Computed values

With DFT (LDA), we obtain for Lu<sub>3</sub>MgN [Pm-3m] a volume of 20 Å³ per atom. Calculations on BaLaMg2 [P4/mmm] with DFT (LDA) yield a volume of 32 Å³ per atom. With MACE-MPA-0 (machine-learned potential), we obtain for ZnAgCu<sub>2</sub> [P4/mmm] a volume of 14 Å³ per atom. Calculations on ZnCdLi<sub>2</sub>P<sub>2</sub> [R3m] with DFT (LDA) yield a volume of 16 Å³ per atom. With rSCAN, we obtain for Mg<sub>5</sub>CaAs<sub>4</sub> [P-3m1] a volume of 22 Å³ per atom. Calculations on TiSi<sub>4</sub>C<sub>5</sub> [Cm] with hybrid DFT (HSE06) yield a volume of 11 Å³ per atom. With DFT (r2SCAN), we obtain for CuMgCsSe<sub>2</sub> [Cmme] a volume of 29 Å³ per atom. Measurements on Zr3Ag (P4/mmm) find a volume of 20.78 Å³/atom (diffraction). With DFT (r2SCAN), we obtain for Zr<sub>3</sub>Ag [I4/mmm] a volume of 21 Å³ per atom. Measurements on PbSnO3 (Fd-3m) at ambient pressure find a volume of 15.39 Å³/atom (diffraction). With DFT (LDA), we obtain for lead metastannate (PbSnO<sub>3</sub>) [R-3] (at 3 GPa) a volume of 15 Å³ per atom. With DFT (PBEsol), we obtain for Cd<sub>2</sub>Mg<sub>2</sub>CsP<sub>3</sub> [P4mm] a volume of 25 Å³ per atom. Calculations on Sc<sub>2</sub>CsRbSe<sub>4</sub> [P-6m2] with DFT (PBEsol) yield a volume of 27 Å³ per atom. With hybrid DFT (HSE06), we obtain for Cd<sub>2</sub>SeTe [I-42d] (at 0.5 GPa) a volume of 32 Å³ per atom. Calculations on SnGeSe<sub>4</sub> [C2] (-3% uniaxial strain along [100]) with vdW-DF2 yield a volume of 32 Å³ per atom. Calculations on BeMg<sub>2</sub>Te<sub>3</sub> [Cc] with DFT (r2SCAN) yield a volume of 30 Å³ per atom. Calculations on CuAu-ordered AlGaAs<sub>2</sub> [P-4m2] with GFN1-xTB (tight binding) yield a volume of 23 Å³ per atom. With PET-MAD-S 1.6+D3(BJ) (machine-learned potential), we obtain for Ga<sub>4</sub>B<sub>2</sub>N<sub>4</sub>AsP [Cm] a volume of 12 Å³ per atom. With SevenNet-l3i5 (machine-learned potential), we obtain for MgLi2SnTe4 [I-4] a volume of 34 Å³ per atom. With hybrid DFT (HSE06), we obtain for VTa<sub>4</sub>N<sub>5</sub> [P-6m2] a volume of 10 Å³ per atom. With DFT (PBEsol), we obtain for BaPtS [P63/mmc] a volume of 23 Å³ per atom. Calculations on Al<sub>3</sub>Ag [Pmmn] with PET-OMAD-S (machine-learned potential) yield a volume of 16 Å³ per atom. Calculations on Ta2WCu [Fm-3m] with AM05 yield a volume of 16 Å³ per atom. With GAM, we obtain for Ga<sub>6</sub>P<sub>2</sub>AsSb<sub>3</sub> [P3m1] a volume of 27 Å³ per atom. Calculations on SnHfO [P3m1] with r2SCAN+rVV10 yield a volume of 20 Å³ per atom. Calculations on SrLaAu2P2 [P-3m1] (-3.6% uniaxial strain along [11-20]) with r2SCAN+rVV10+SOC yield a volume of 22 Å³ per atom. With PET-OMAD-S (machine-learned potential), we obtain for MgLaAgP2 [Cm] a volume of 21 Å³ per atom. Experimentally, LaPtSn (Pnma) has a volume of 23.63 Å³/atom (diffraction). With HSEsol, we obtain for LaPtSn [P-6m2] a volume of 24 Å³ per atom. Calculations on AlSc<sub>3</sub>N<sub>4</sub> [Pm-3m] (+3% biaxial strain in the (001) plane) with DFT (PBEsol) yield a volume of 11 Å³ per atom. Calculations on CrIr [P4/mmm] with DFT (LDA) yield a volume of 13 Å³ per atom. Calculations on BaSr2CaTe4 [P2/m] (+1% biaxial strain in the (100) plane) with DFT (r2SCAN) yield a volume of 38 Å³ per atom. With DFT (PBEsol), we obtain for Cu<sub>3</sub>GaLa<sub>2</sub>O<sub>6</sub> [C2/m] (remark: doubtful: it relaxed to a cell whose proportions differ from the given one's by over 8%) a volume of 15 Å³ per atom. Calculations on Ag<sub>2</sub>Au<sub>2</sub>Ca [I4/mmm] with optB88-vdW yield a volume of 22 Å³ per atom. Calculations on L12 Pd<sub>3</sub>Fe (+1.5% biaxial strain in the (110) plane) with hybrid DFT (HSE06) yield a volume of 15 Å³ per atom.